- Sc2SSe2 (space group C2/m): PET-MAD-S 1.6 (machine-learned potential) minimum optical phonon frequency ω_min at the Γ point (imaginary modes negative) 103.3 cm⁻¹, Tr(κ_L)/3 at 300 K 4.764 W/m-K, Tr(κ_L)/3 at 300 K with zero isotopic mass variance 4.837 W/m-K
- WRuCoNi (space group Pmmm), +2% biaxial strain in the (001) plane: r2SCAN+rVV10 electronic density of states near the Fermi level (within about 0.2 eV) 0.655 states/eV per atom, average electron speed at the Fermi level 3.552 10⁵ m/s, spin polarisation near the Fermi level 24.30 %, highest spin magnetic moment among all atomic sites 1.298 Bohr magnetons, strain energy 13.16 meV atom⁻¹, average in-plane stress (tensile positive) 7.911 GPa
- Ca₂EuLa₃Zn₃In₃ (space group Imm2, No. 44): PBEsol average volume per atom 27.0 Å³ per atom
- Cu₂GeS₃ (space group Imm2, No. 44): CHGNet 0.3.0 (machine-learned potential) minimum optical phonon frequency ω_min at the Γ point (imaginary modes negative) 36.75 cm⁻¹
- rhombohedral LaGaO3 (space group R-3c), +3.6% uniaxial strain along [1-100]: PET-OMat-S (machine-learned potential) average volume per atom 12.4 Å³ per atom [expt.: unstrained LaGaO3 (R-3c): volume 11.91 Å³/atom (diffraction)]
- Nb₃Zn (space group Pm3̄m, No. 221): PET-OMat-S (machine-learned potential) (remark: doubtful: the cell is unstable against strain in DFT) elastic stiffness c11 78.49 GPa, elastic stiffness c12 165.7 GPa, elastic stiffness c44 55.16 GPa
- ZrPdNiGa (space group F-43m), on the lattice of ZrPdNiSn: r²SCAN net magnetic moment μ 0.00 μ_B/atom
- PtSeTe (space group P-3m1), -2.25% uniaxial strain along [1-100], other dimensions held: HSE06+D3(BJ) (remark: without LO-TO splitting) top zone-centre optical mode 239 cm⁻¹
- ScSI (space group R3̄m, No. 166): r2SCAN+D3(BJ) E_f -1.95 eV per atom
- AlIn₃NP₃ (space group Cm, No. 8): PBEsol average volume per atom 21.1 Å³ per atom
- NaRhS2 (space group P-3m1), -1% uniaxial strain along [11-20]: r2SCAN+D3(BJ)-ATM computed direct band gap 1.389 eV
- Cs₂HgSiSe₄ (space group I4̄, No. 82): PET-OMAD-S (machine-learned potential) (remark: without LO-TO splitting) top zone-centre optical mode 396 cm⁻¹
- GaAl₂BN₄ (space group I4̄, No. 82), at 2 GPa: PBEsol minimum optical phonon frequency ω_min at the Γ point (imaginary modes negative) 283.9 cm⁻¹, Tr(κ_L)/3 at 300 K 74.46 W/m-K, κ_L (⊥ c, 300 K) 77.72 W/m-K, κ_ph ∥ c at 300 K 67.93 W/m-K, Tr(κ_L)/3 at 300 K with zero isotopic mass variance 79.24 W/m-K
- CaCdO₂ (space group P3₁21, No. 152): PBEsol CBM effective mass 0.37 mₑ
- La₆AsP₃Se₂ (space group C2, No. 5), +2.4% biaxial strain in the (100) plane: rev-vdW-DF2 computed energy gap 0.00 eV
- CaAu₂P (space group Cm, No. 8): HSE06 computed energy gap 0.00 eV
- BaVAsO6 (space group P312): PET-OMAD-S (machine-learned potential) G_VRH 39.05 GPa, aggregate Young's modulus Y (VRH) 103.7 GPa, elastic stiffness c11 212.9 GPa, elastic stiffness c12 106.5 GPa, elastic stiffness c13 53.48 GPa, elastic stiffness c33 115.0 GPa
- Al₂NP (space group Pmn2₁, No. 31), +1.5% biaxial strain in the (001) plane: rMS-RPBEl strain energy 5.723 meV atom⁻¹, average in-plane stress (tensile positive) 4.115 GPa
- LaCu₂Si (space group R3̄m, No. 166), on the lattice of LaNi2Si: PBEsol electronic density of states near the Fermi level (within about 0.2 eV) 0.579 states/eV per atom, average electron speed at the Fermi level 4.751 10⁵ m/s
- ordered Mg₀.₇₅Zn₀.₂₅O (space group Imm2, No. 44): PBEsol average volume per atom 11.1 Å³ per atom
- PbZn₃TeSSe₂ (space group Cm, No. 8): HSE06 computed energy gap 1.89 eV
- TeSe₃O (space group P1, No. 1): HSE06 minimum optical phonon frequency ω_min at the Γ point (imaginary modes negative) 31.66 cm⁻¹
- MoGeC2 (space group P3m1): r²SCAN electronic density of states near the Fermi level (within about 0.2 eV) 0.424 states/eV per atom
- BaLa2Au (space group P4mm): r2SCAN+SOC electronic density of states near the Fermi level (within about 0.2 eV) 1.312 states/eV per atom, average electron speed at the Fermi level 2.575 10⁵ m/s
- WCuAl2 (space group P4/mmm): r²SCAN average volume per atom 13.9 Å³ per atom
- SrCuCl4 (space group I4/mcm): TM (remark: not the ground state) highest spin magnetic moment among all atomic sites 0.537 Bohr magnetons
- VZrSnSe₆ (space group R3, No. 146): r2SCAN+rVV10 E_f -0.85 eV per atom
- IrSn₂ (space group Fm3̄m, No. 225): r²SCAN minimum optical phonon frequency ω_min at the Γ point (imaginary modes negative) 143.4 cm⁻¹
- Sn₂Bi₂STe₄ (space group P3̄m1, No. 164): LDA computed energy gap 0.26 eV
- Si₃Ge₂Sn (space group I4̄m2, No. 119), -2.4% uniaxial strain along [001]: GFN1-xTB (tight binding) strain energy 2.920 meV atom⁻¹, axial stress under uniaxial loading (tensile positive) -1.571 GPa
- KNaBaSn (space group F-43m): PBEsol on HSE06 bands+SOC 300 K electron mobility averaged over x, y and z 77.83 cm²/(V s), hole mobility μ_h at 300 K (averaged over directions) 24.66 cm²/(V s)
- KTlH₂Br₄ (space group I422, No. 97): B3LYP bulk modulus B 11 GPa